| formula | symmetry | system | method | remark | result | experimental value |
|---|---|---|---|---|---|---|
| As2 B1 In2 Sb1 | Imm2 | uniaxially strained by -1% along [100] | PBEsol | - | calculated band gap 0.00 eV | - |
| 3R-molybdenum disulphide | R3m | +4.5% [11̄00]/[0001] shear strain | r2SCAN+rVV10 | - | hole mass (harmonic mean over directions) 0.761 m_e | unstrained MoS2 (2H, P63/mmc): hole mass 0.8 m_e (in the basal plane, 20 K, ARPES) |
| Hf1 O6 S2 | P3̄m1 | - | r2SCAN+D3(BJ) | doubtful: two programs disagree under rev-vdW-DF2 | volume 14.3 Å³ per atom | - |
| Ge4SeTe3 | Cm | - | r²SCAN | - | formation energy -0.06 eV per atom | - |
| B1 neptunium monotelluride | - | - | HSE06 | - | density of states within about 0.2 eV of the Fermi level 1.640 states/eV per atom; spin polarisation near the Fermi level 81.54 %; largest spin moment on one atom 4.023 μB | - |
| digallium pentatelluride | I4/m | - | r²SCAN | - | volume 32.7 Å³ per atom | - |
| Zr4N2O5 | I4cm | +1% biaxial strain in the (110) plane | PBEsol | - | energy relative to the unstrained cell 2.843 meV/atom; mean in-plane stress, positive in tension 3.819 GPa | - |
| Ag-Cu compound AgCu₂ | Cmcm | - | r²SCAN | - | volume 13.5 Å³ per atom | - |
| molybdenum cobalt silicide MoCoSi | F4̄3m | - | HSE06 | - | Poisson's ratio (Hill average) 0.318; longitudinal speed of sound in a polycrystal 6.951 km/s; transverse speed of sound in a polycrystal 3.588 km/s; elastic Debye temperature 498.8 K | - |
| lanthanum zinc palladium nitride La₄ZnPdN₄ | Cmmm | - | SevenNet-0 (machine-learned potential) | - | shear modulus (Hill average) 35.51 GPa; Young's modulus (Hill average) 95.29 GPa; Poisson's ratio (Hill average) 0.342; longitudinal speed of sound in a polycrystal 4.557 km/s; transverse speed of sound in a polycrystal 2.234 km/s; elastic Debye temperature 283.6 K | - |
| C4MnNS5 | C2/c | - | rVV10 | - | volume 22.0 Å³ per atom | - |
| Cd1 Mg2 Se2 Te1 | Cmc2₁ | - | LAK | - | hole mass (harmonic mean over directions) 0.588 m_e | - |